Computed values

crystal & symmetry & functional & calculated energy gap [eV] & measured \\
\hline
Ba2ScSbO6 & Fm-3m & DFT-HSE06 & 5.38 & band gap 4.2 eV (powder, diffuse reflectance) \\